crystal; symmetry; system; method; remark; result; experimental value
ScIrO4; P2_1/c; palladium substitutional on iridium (Pd_Ir), 1/8 substitution; GGA-PBEsol; doubtful: the cell isn't fully relaxed; near-Fermi-level density of states (DOS, window half-width ≈ 0.4 eV) 0.560 states/eV per atom; -
UAsS; P4/nmm; -; GGA-PBEsol; -; "a-axis lattice constant 3.800 Å; lattice parameter c 7.929 Å; crystallographic density Dx 10.01 g cm⁻³; mean nearest-neighbour (NN) spacing 2.721 Å; shortest nearest-neighbor distance 2.687 Å"; a = 3.874, c = 8.158 Å (diffraction), density = 9.326 g/cm³ (PbFCl type, X-ray diffraction)
NbW; P4/nmm; -; LDA; -; "near-Fermi-level density of states (DOS, window half-width ≈ 0.2 eV) 0.591 states/eV per atom; mean magnitude of the group velocity on the Fermi surface 7.355 10⁵ m/s"; -
Hf2ZrNbS8; P3m1; -; PBEsol+DMFT; -; "largest persistent d-electron local moment in the paramagnet 0.271 μ_B; largest instantaneous d-shell moment m_inst 1.692 μ_B"; -
Sn3Si4; C2/m; neutral Sn vacancy (site 3 of 3), 42-atom cell, Sn-rich; MS-PBEl; doubtful: it includes the strain energy of another functional's geometry; energy of formation 3.59 eV; -
TaZn8; I4/mmm; (100) surface, 12.3 Å film; r²SCAN; -; near-Fermi-level density of states (DOS, window half-width ≈ 0.2 eV) 0.355 states/eV per atom; -
In2Ga2S3Se; -; 2D form; GGA-PBEsol; doubtful; electron affinity (EA) 4.29 eV; -
SrCu4As2; P4_2/mnm; neutral copper-site vacancy (V_Cu), supercell size: 28 atoms, reference: pure elements; HSE; doubtful: it includes the strain energy of another functional's geometry; energy of formation 0.68 eV; -